{"formula": "In8P3As5", "sg": "Pm", "case": "-2% biaxial strain in the (001) plane", "xc": "PET-OMat-S+D3(BJ) (machine-learned potential)", "E(ε) − E(0) [meV per atom]": 8.331, "average in-plane stress (tensile positive) [GPa]": -2.501}
{"formula": "Ni4Cd3Ge3", "sg": "P2/m", "case": "at a pressure of 5 GPa", "xc": "PET-OMat-S (machine-learned potential)", "cell volume per atom [A^3/atom]": 15.4}
{"formula": "zinc-blende ZnSe", "sg": "F-43m", "case": "-4.5% biaxial strain in the (001) plane", "measured": "unstrained ZnSe (F-43m): volume 22.55 Å³/atom (diffraction)", "xc": "LDA", "cell volume per atom [A^3/atom]": 20.9}
{"formula": "ordered TaSi0.75Ge0.25", "sg": "Pmmm", "xc": "PBE", "mean density of states in a window of roughly ±0.2 eV centred on EF [states/eV per atom]": 0.433}
{"formula": "ordered In0.4Ga0.6Sb", "sg": "Imm2", "case": "ε_[100] = -2.4%, uniaxial", "xc": "r2SCAN", "E(ε) − E(0) [meV per atom]": 4.451, "uniaxial stress σ (positive in tension) [GPa]": -1.882}
{"formula": "ordered Hf0.25Ti0.75O2", "sg": "P2", "xc": "PBEsol", "remark": "doubtful: it includes the strain energy of another functional's geometry", "E_f [eV per atom]": -3.19}
{"formula": "lithium metathioborate", "sg": "I-42d", "xc": "PBEsol", "remark": "doubtful: it includes the strain energy of another functional's geometry", "E_f [eV per atom]": -0.85}
{"formula": "Si4C3Ge", "sg": "Pm", "case": "(001) in-plane biaxial strain of +2%, no out-of-plane cell relaxation", "xc": "PBEsol", "mean density of states in a window of roughly ±0.2 eV centred on EF [states/eV per atom]": 0.124, "E(ε) − E(0) [meV per atom]": 11.05, "average in-plane stress (tensile positive) [GPa]": 6.924}